Computed values

TaTiO3 (P1) by r²SCAN+U => volume 11.7 A^3/atom
PdFe2S4 (C2/c) by r²SCAN+rVV10 => volume 19.9 A^3/atom
ordered In0.6Al0.4N (P2_1) by r2SCAN meta-GGA => volume 13.2 A^3/atom
PbYSr2N (P4/mmm) by r²SCAN+rVV10 => volume 25.9 A^3/atom
Nb2TiMg (Fm-3m) by r2SCAN meta-GGA => volume 18.3 A^3/atom
OsV6Si (Pm-3) by r2SCAN meta-GGA => volume 13.1 A^3/atom
RuSr2H6 (Fm-3m) by r2SCAN meta-GGA => volume 12.2 A^3/atom [experiment: volume = 12.19 Å³/atom (diffraction)]
delafossite-type TaCuN2 by r2SCAN meta-GGA => volume 12.4 A^3/atom [experiment: volume = 12.38 Å³/atom (293 K, diffraction)]
ScSbSe2 (P2_1/m) by r²SCAN+rVV10 => volume 26.3 A^3/atom
CuGaSi2 (Cmmm) by r2SCAN meta-GGA => volume 17.2 A^3/atom
InNiLa2O6 (P2_1/c) by r²SCAN+U => volume 13.0 A^3/atom
Al2MgSiO6 (Cmcm) by r2SCAN meta-GGA => volume 9.3 A^3/atom